{"compound": "HfZr3O8", "space_group": "P-4m2", "system": "biaxial ε∥ = -4.5%, (001) plane", "method": "PET-OMAD-S (machine-learned potential)", "volume [Å³ per atom]": 10.3}
{"compound": "ZrNbC2", "space_group": "R-3m", "system": "-0.75% strain applied along the [0001] axis", "method": "GGA-PBE", "volume [Å³ per atom]": 12.0}
{"compound": "Li2TaNbO6", "space_group": "C2", "system": "biaxial ε∥ = -1%, (100) plane", "method": "SevenNet-l3i5 (machine-learned potential)", "volume [Å³ per atom]": 12.4}
{"compound": "Pb2MgF6", "space_group": "I4/mmm", "method": "GGA-PBE", "volume [Å³ per atom]": 14.2}
{"compound": "TiAgCu2", "space_group": "Fm-3m", "method": "EAM (force field)", "volume [Å³ per atom]": 14.9}
{"compound": "PbGe", "space_group": "I-4m2", "method": "r2SCAN meta-GGA", "volume [Å³ per atom]": 25.6}
{"compound": "VOSe", "space_group": "Cmmm", "system": "-3.6% strain applied along the [100] axis", "method": "GGA-PBEsol", "volume [Å³ per atom]": 13.7}
{"compound": "Ni7Al2Sn2", "space_group": "P-6m2", "method": "PET-OMat-S (machine-learned potential)", "volume [Å³ per atom]": 13.5}
{"compound": "SiO2", "space_group": "P6222", "system": "+3% biaxial strain in the (10-10) plane", "method": "non-SCC DFTB (tight binding)", "volume [Å³ per atom]": 13.4, "experiment": "unstrained SiO2 (P6222): volume = 13.23 Å³/atom (diffraction)"}
{"compound": "fluorite-type CoSi2", "space_group": "Fm-3m", "system": "+2% uniaxial strain along [111]", "method": "PET-OMat-S (machine-learned potential)", "volume [Å³ per atom]": 12.9, "experiment": "unstrained CoSi2 (Fm-3m): volume = 12.87 Å³/atom (diffraction)"}
{"compound": "Ga3AsSb2", "space_group": "P3m1", "system": "+1.2% strain applied along the [1-100] axis", "method": "PET-MAD-S 1.6 (machine-learned potential)", "volume [Å³ per atom]": 27.0}
{"compound": "Ge3Si3N8", "space_group": "Pm", "method": "PET-OMat-S (machine-learned potential)", "volume [Å³ per atom]": 11.6}
{"compound": "Ti4AgCu3", "space_group": "Amm2", "system": "biaxial ε∥ = +2%, (001) plane", "method": "EAM (force field)", "volume [Å³ per atom]": 15.8}
{"compound": "α-ZrSi", "space_group": "Pnma", "method": "GGA-PBEsol", "volume [Å³ per atom]": 17.3, "experiment": "volume = 17.41 Å³/atom (diffraction)"}
{"compound": "PbSi5Ge6", "space_group": "P3m1", "system": "+2% strain applied along the [0001] axis", "method": "AM05", "volume [Å³ per atom]": 23.2}
{"compound": "Ga2S2Se", "space_group": "P-3m1", "method": "DFT-LDA", "volume [Å³ per atom]": 21.5}
{"compound": "Cu2In2S3Se", "space_group": "C2", "system": "-1.5% biaxial strain in the (001) plane", "method": "SevenNet-l3i5 (machine-learned potential)", "volume [Å³ per atom]": 22.3}
{"compound": "Zr4Mo5Fe3", "space_group": "C2/m", "system": "+2% strain applied along the [010] axis", "method": "GGA-PBE", "volume [Å³ per atom]": 17.0}
{"compound": "Si5C3Ge2", "space_group": "I-4m2", "system": "-3% biaxial strain in the (001) plane", "method": "SevenNet-0 (machine-learned potential)", "remark": "doubtful: it relaxed to a cell whose proportions differ from the given one's by over 8%", "volume [Å³ per atom]": 13.7}
{"compound": "Zn2SeTe", "space_group": "Pmn2_1", "method": "Stillinger-Weber (force field)", "volume [Å³ per atom]": 25.6}
{"compound": "YPtBi", "space_group": "F-43m", "method": "GGA-PBE", "volume [Å³ per atom]": 25.6}
{"compound": "PbSnS2", "space_group": "R-3m", "method": "PET-OMAD-S (machine-learned potential)", "volume [Å³ per atom]": 24.6}
{"compound": "Ta2InSnS4", "space_group": "P-6m2", "system": "+0.75% strain applied along the [0001] axis", "method": "GGA-PBEsol", "volume [Å³ per atom]": 20.5}
{"compound": "AlB7N8", "space_group": "Cm", "system": "external pressure of 1 GPa", "method": "PBE+D3(BJ)", "volume [Å³ per atom]": 9.4}
{"compound": "Ba4BiAs", "space_group": "Cmcm", "system": "biaxial ε∥ = +2.25%, (100) plane", "method": "PET-OMAD-S (machine-learned potential)", "volume [Å³ per atom]": 41.1}
{"compound": "SnMoTe4", "space_group": "P2_1/m", "method": "r2SCAN+rVV10", "volume [Å³ per atom]": 28.8}
{"compound": "C14 YOs2", "space_group": "P63/mmc", "system": "-3% biaxial strain in the (0001) plane", "method": "DFT-LDA", "volume [Å³ per atom]": 16.8}
{"compound": "HfTaSi2O8", "space_group": "C2/m", "method": "PBE+D3(BJ)", "volume [Å³ per atom]": 12.4}
{"compound": "ZrTaSi4", "space_group": "P2", "method": "r2SCAN meta-GGA", "volume [Å³ per atom]": 15.4}
{"compound": "Ge2SbAlS5", "space_group": "P3m1", "method": "rev-vdW-DF2", "volume [Å³ per atom]": 20.5}
{"compound": "GaSn4", "space_group": "Ccce", "method": "GGA-PBEsol", "volume [Å³ per atom]": 25.7}
{"compound": "La2TiCoO6", "space_group": "Fm-3m", "method": "MACE-MPA-0 (machine-learned potential)", "volume [Å³ per atom]": 12.3}